Task: estimate the DFT-PBE result for CsCl-type NiAl (remark: without LO-TO splitting).
Answer: top zone-centre optical mode 290 cm^-1

Task: estimate the DFT-PBE result for LiTaO3 (P4/mbm) (remark: without LO-TO splitting).
Answer: top zone-centre optical mode 876 cm^-1

Task: estimate the DFT-PBEsol result for Mg2Zn2S3Se (P3m1) (-1.6% biaxial strain in the (0001) plane) (remark: without LO-TO splitting).
Answer: top zone-centre optical mode 387 cm^-1

When NiAl2O4 (alloy, Fd-3m) is measured, the highest zone-centre phonon is 748 cm⁻¹ (nanostructure, Raman).
Q: What does rigid-ion Morse (force field) give for NiAl2O4 spinel (remark: without LO-TO splitting)?
A: The top zone-centre optical mode is 958 cm^-1.

Q: What does PET-OMAD-S (machine-learned potential) give for Na2HfMoO6 (R3) (remark: without LO-TO splitting)?
A: The top zone-centre optical mode is 889 cm^-1.

Q: What does PET-OMat-S (machine-learned potential) give for Rh2PtNi (P3m1) (remark: without LO-TO splitting)?
A: The top zone-centre optical mode is 246 cm^-1.

Experiment gives unstrained AlP (zincblende, F-43m) a zone-centre TO phonon of 439.4 cm⁻¹ (single crystal).
Q: What does DFT (LDA) give for zinc-blende AlP (+2.4% biaxial strain in the (110) plane, other dimensions held) (remark: without LO-TO splitting)?
A: The top zone-centre optical mode is 418 cm^-1.

When TiO2 (C2/m) is measured, the highest zone-centre phonon is 857 cm⁻¹ (nanostructure, Raman spectroscopy).
Task: estimate the PET-OMat-S (machine-learned potential) result for TiO2(B) (C2/m) (at 2 GPa) (remark: without LO-TO splitting).
Answer: top zone-centre optical mode 833 cm^-1